{"formula": "Ag2 Co1 I4", "sg": "I4̄2m", "xc": "r2SCAN+U+rVV10", "net spin moment [μB/atom]": 0.0}
{"formula": "B5 Co1 Cr1 Ni3", "sg": "Amm2", "xc": "r2SCAN", "volume per atom [Å^3/atom]": 8}
{"formula": "Cl3 K1", "sg": "R3̄m", "xc": "r2SCAN", "E_form [eV atom⁻¹]": -1.2}
{"formula": "Fe1 H1 O4 Sn1", "sg": "Pmc2₁", "xc": "r2SCAN+U", "E_form [eV atom⁻¹]": -1.6}
{"formula": "Ca12 Mg7", "sg": "Im3̄", "xc": "r2SCAN", "volume per atom [Å^3/atom]": 36}
{"formula": "Mg1 Mn1 Se2", "sg": "P4̄m2", "xc": "r2SCAN", "B0 [GPa]": 51}
{"formula": "Mo1 S4 V1", "sg": "P6̄m2", "xc": "r2SCAN+rVV10", "crystal density [g/cm^3]": 4.26, "energy relative to competing phases [meV/atom]": 6, "cohesive energy Ec [eV atom⁻¹]": 4.89, "electronic DOS g(EF) [per eV per atom]": 0.12}
{"formula": "Bi2InO4I", "sg": "P4/mmm", "xc": "r2SCAN", "E_form [eV atom⁻¹]": -1.4}
{"formula": "Cl14 Ge2 La1 Lu1", "sg": "P3", "xc": "HSEsol", "E_form [eV atom⁻¹]": -1.7}
{"formula": "F6 P1 Rb1", "sg": "Pa3̄", "xc": "an optimally tuned hybrid (PBE-based, with a spin-orbit correction)", "calculated difference between the minimum direct gap and the fundamental gap with the optimally tuned hybrid functional [eV]": 0.03}
{"formula": "C4 Ni1 Sc3", "sg": "Immm", "xc": "PBE", "modulus of rigidity (G) [GPa]": 121.2, "Young's modulus [GPa]": 295}
{"formula": "Ac1 Cl6 La1", "sg": "P2₁/m", "xc": "HSE06", "calculated minimum vertical gap between the valence and conduction bands [eV]": 5.98}
{"formula": "Al3 Cu2(101̄0) slab", "sg": "P3̄m1", "xc": "r2SCAN", "E_surf [J/m²]": 1.2}
{"formula": "Hf2Ti3S2", "sg": "P63/mmc", "xc": "r2SCAN", "crystal density [g/cm^3]": 7.54, "energy relative to competing phases [meV/atom]": 134, "cohesive energy Ec [eV atom⁻¹]": 5.58, "electronic DOS g(EF) [per eV per atom]": 0.48}
{"formula": "tetragonal CsPb₂Br₅", "measured": "optical gap = 3.4 eV (tetragonal layered, single crystal, UV-vis absorption)", "xc": "an optimally tuned hybrid with spin-orbit coupling", "calculated band gap [eV]": 4.1}
{"formula": "SrMgSi", "sg": "Pnma", "xc": "PBE", "E_form [eV atom⁻¹]": -0.4}
{"formula": "Pt6Sb", "sg": "P4/mmm", "xc": "r2SCAN", "crystal density [g/cm^3]": 18.04, "cohesive energy Ec [eV atom⁻¹]": 5.37, "electronic DOS g(EF) [per eV per atom]": 0.695}
{"formula": "C1 K4 O3 Te2", "sg": "P3̄m1", "xc": "r2SCAN", "volume per atom [Å^3/atom]": 27}
{"formula": "GdScTiB6", "sg": "P6mm", "xc": "r2SCAN", "B0 [GPa]": 198}
{"formula": "Cu1 Hg1 Sc2", "sg": "Fm3̄m", "xc": "PBEsol", "E_form [eV atom⁻¹]": -0.4}
{"formula": "Co2 Mn1 Sc1", "sg": "P3m1", "xc": "r2SCAN", "largest local moment [μB]": 3.85, "net magnetization [T]": 1.23, "absolute value of the spin polarization at EF [%]": 35, "lowest energy among non-FM spin configurations, referenced to FM [meV per magnetic atom]": 21}
{"formula": "Cl3 Tl1 V1", "sg": "P6₃/mmc", "xc": "r2SCAN", "crystal density [g/cm^3]": 4.81, "energy relative to competing phases [meV/atom]": -31, "cohesive energy Ec [eV atom⁻¹]": 3.66}
{"formula": "F6 Mo1 Tc1", "sg": "P4/mmm", "xc": "r2SCAN+U", "E_form [eV atom⁻¹]": -2.4}
{"formula": "Ag1 F6 Pd1 Tl2", "sg": "Fm3̄m", "xc": "r2SCAN", "volume per atom [Å^3/atom]": 16}